{"compound": "Sb2Ga2PAs3", "space_group": "Pmm2", "method": "PBEsol", "remark": "without LO-TO splitting", "highest-frequency Γ mode without LO–TO splitting [cm⁻¹]": 307}
{"compound": "GaN", "space_group": "R3m", "system": "at 7.5 GPa", "measured": "GaN (P63mc) at ambient pressure: volume = 11.52 Å³/atom (diffraction)", "method": "HSE06", "volume per atom [Å^3/atom]": 11.0}
{"compound": "SrLaPt2P2", "space_group": "P-3m1", "method": "r2SCAN", "ρph(300 K) in the ab plane [micro-ohm cm]": 14.32, "e-ph resistivity at 300 K (I ∥ c) [micro-ohm cm]": 719.0, "EPC constant λ": 0.294, "electron mean free path λ (300 K) [nm]": 14.07}
{"compound": "TaVIr2O8", "space_group": "Immm", "system": "-0.5% biaxial strain in the (001) plane", "method": "HISS", "magnetization M [μB/atom]": 0.00}
{"compound": "ZrGeO4", "space_group": "I41/a", "measured": "highest zone-centre phonon = 802 cm⁻¹ (powder, Raman spectroscopy)", "method": "rigid-ion Morse (force field)", "remark": "without LO-TO splitting", "highest-frequency Γ mode without LO–TO splitting [cm⁻¹]": 904}
{"compound": "Sr2Au3Ge", "space_group": "R-3m", "system": "-0.75% biaxial strain in the (0001) plane", "method": "r2SCAN", "volume per atom [Å^3/atom]": 22.5}
{"compound": "BaB2HfO6", "space_group": "R-3", "system": "+2% uniaxial strain along [11-20], other dimensions held", "method": "MACE-MPA-0+D3(BJ) (machine-learned potential)", "lowest optical-branch frequency at the BZ center (negative for an imaginary mode) [cm⁻¹]": 68.07}
{"compound": "TaW3Nb2", "space_group": "Cmm2", "system": "on the lattice of TaW3Mo2", "method": "r2SCAN+SOC", "DOS within ~0.2 eV of EF [states/eV per atom]": 0.648}
{"compound": "In2AlGaAs2Sb2", "space_group": "Pm", "method": "B3LYP", "calculated E_gap [eV]": 0.52}
{"compound": "NiAu2Zn3", "space_group": "P4/mmm", "method": "SevenNet-0 (machine-learned potential)", "remark": "doubtful: it relaxed to a cell whose proportions differ from the given one's by over 8%", "formation energy [eV atom⁻¹]": -0.24}
{"compound": "Cd5S2SeTe2", "space_group": "R3m", "method": "r2SCAN", "lowest optical-branch frequency at the BZ center (negative for an imaginary mode) [cm⁻¹]": 22.23}
{"compound": "Y4AgCd", "space_group": "P4/mmm", "system": "on the lattice of Y4AgIn", "method": "PBEsol", "ρλ product along [001] [10⁻¹⁶ Ω m²]": 35.83}